DFT results

PdCo4Se8 [I-4m2, no. 119], neutral Se_Co, 26-atom cell, from the pure elements
functional: MACE-MPA-0 (machine-learned potential)
defect formation energy: 1.30 eV

MnPt2Al, (110) film, about 12 Å thick
functional: LDA
remark: not the ground state
magnetization M: 1.04 Bohr magnetons per atom

Mo2Ru5 [R-3m], (11-20) surface, 5.4 Å film
functional: r2SCAN
workfunction: 4.40 eV

Y2MgCa [P4mm, no. 99], W_Ca, 1 in 8
functional: PET-OMAD-S (machine-learned potential)
energy of substitution: 2.94 eV

Zr2TeSe [Pmc21, no. 26]
functional: vdW-DF-cx
average DOS within approximately ±0.4 eV of the Fermi level: 0.431 states/eV per atom

Zn4Pd2Y [P42/mnm, no. 136], (100) face, 7.3 Å film
functional: TASK
workfunction: 3.66 eV

Ba3O2 [I41md, no. 109]
functional: r2SCAN
lattice parameter a: 7.815 Å
c: 12.16 Å
ρ_calc: 3.972 g/cc
avg. NN distance r_NN: 2.535 Å
smallest interatomic separation: 2.533 Å

double perovskite barium zinc tungstate, neutral V_O, 30-atom cell
functional: r2SCAN
average outward displacement of the defect's nearest neighbors: -0.306 Å
displacement d_max of the most displaced host atom: 0.654 Å

Cu5Mg [R32, no. 155], (10-10) face, 7.8 Å film
functional: BEEF-vdW
average DOS within approximately ±0.2 eV of the Fermi level: 0.331 states/eV per atom

monoclinic lanthanum oxyorthosilicate
functional: PBEsol
E_f: -3.39 eV atom⁻¹

InZnRhSr [R3m, no. 160], Pt_Rh, 1 in 8
functional: HSE06
average DOS within approximately ±0.4 eV of the Fermi level: 0.454 states/eV per atom

Sn3AgPd5 [P63/mcm, no. 193], (11-20) face, 7.9 Å film
functional: r²SCAN+rVV10
average DOS within approximately ±0.2 eV of the Fermi level: 0.443 states/eV per atom

Al2Ru3Si [P2/m, no. 10]
functional: TM
average DOS within approximately ±0.4 eV of the Fermi level: 0.561 states/eV per atom

IrSnSe [P21/c], (001) surface, 8.9 Å film
functional: PBEsol
computed energy gap: 0.00 eV

Mg2LaAg [F-43m], neutral Mg vacancy (next to 4 Ag and 4 Mg), 64-atom cell
functional: r²SCAN+SOC
average DOS within approximately ±0.4 eV of the Fermi level: 0.608 states/eV per atom

gadolinium fluoride [Pnma, no. 62], (010) face, 3.5 Å film
functional: HSE06
magnetization M: 1.75 Bohr magnetons per atom

RhIrLa2P2O2 [P-4m2, no. 115], neutral V_O (site 1 of 2), 32-atom cell, from the pure elements
functional: HSE06
remark: doubtful: it includes the strain energy of another functional's geometry
defect formation energy: 5.40 eV

ZnHgSe2 [I-42d, no. 122], In_Hg, 1 in 10
functional: PBEsol
computed E_gap (HOMO-LUMO): 0.000 eV

Pd2FeO6 [P-31m, no. 162]
functional: rVV10
remark: doubtful
E_f: -0.74 eV atom⁻¹

K2W2O7 [P21/c], (010) surface, 13.7 Å film
functional: PBEsol
surface formation energy: 0.17 J m-2

Hf3IrAl3Si2 [P-62m], (10-10) surface, 17.0 Å film
functional: PBEsol
computed energy gap: 0.00 eV

SnAl2ZnN4 [Pm, no. 6], neutral V_Al (site 2 of 2), 32-atom cell
functional: HSE06
computed maximum bandgap in the neighbourhood of the Fermi energy: 0.955 eV
computed E_gap (HOMO-LUMO): 0.137 eV
net spin magnetization integrated over the cell: 3 Bohr magnetons
largest single-site spin moment (m_max): 0.682 Bohr magnetons

AlGa2In5N8 [P3m1, no. 156], O_N (site 2 of 8), 1 in 24
functional: SevenNet-l3i5 (machine-learned potential)
energy of substitution: -2.44 eV

HfZr2AuN [P4/mmm]
functional: MS-PBEl
cell volume per atom: 17.3 Å³/atom

Sr3InRhO6 [R-3c], Ru substituting for Rh, 1 in 4
functional: r²SCAN+rVV10
remark: doubtful: the cell isn't fully relaxed
net spin magnetization integrated over the cell: 1 Bohr magnetons
largest single-site spin moment (m_max): 0.703 Bohr magnetons

Fe2RhRuP4 [Pm, no. 6]
functional: PBEsol+DMFT
highest long-lived on-site d-electron moment in the paramagnetic (PM) phase: 0.174 Bohr magnetons
max. instantaneous d moment: 1.609 Bohr magnetons
quasiparticle mass enhancement: 1.284

ZnCuF5 [C2/c, no. 15], O_F (site 1 of 3), 1 in 20
functional: HSE06
remark: not the ground state
lattice parameter a: 8.363 Å
lattice parameter b: 6.140 Å
c: 7.294 Å
average distance from the dopant site to its 3 nearest neighbors: 2.057 Å
volumetric strain based on volume per atom: 0.391 %

NbTa6 [C2/m, no. 12], (100) face, 5.1 Å film
functional: HSE06
average DOS within approximately ±0.2 eV of the Fermi level: 0.856 states/eV per atom

MgCe2Ni2 [P4/mbm], (100) surface, 11.2 Å film
functional: PBEsol
surface formation energy: 1.41 J m-2

RbCuO2 [Cmcm]
functional: HSE06
lattice parameter a: 4.886 Å
lattice parameter b: 11.94 Å
c: 5.394 Å
ρ_calc: 3.822 g/cc
avg. NN distance r_NN: 2.062 Å
smallest interatomic separation: 1.812 Å
measured: a = 4.78, b = 12.02, c = 5.43 Å (diffraction, on the paper's own axes)

AlCa2F8 [C2/m, no. 12], (100) face, 13.1 Å film
functional: HISS
computed energy gap: 0.00 eV

Mo2Ti2CN3 [P3m1, no. 156], Sn_Ti (next to 3 C and 3 N), 1 in 8
functional: r2SCAN
lattice parameter a: 2.912 Å
c: 11.07 Å
average distance from the dopant site to its 6 nearest neighbors: 2.228 Å
volumetric strain based on volume per atom: 1.736 %